Formula; Symmetry; Theory; Theoretical Eg (direct) [eV]; experiment
BN; P-6m2; r2SCAN; 5.064; BN (hexagonal layered, P63/mmc): smallest direct gap = 6.36 eV (film, 300 K, photocurrent excitation spectroscopy)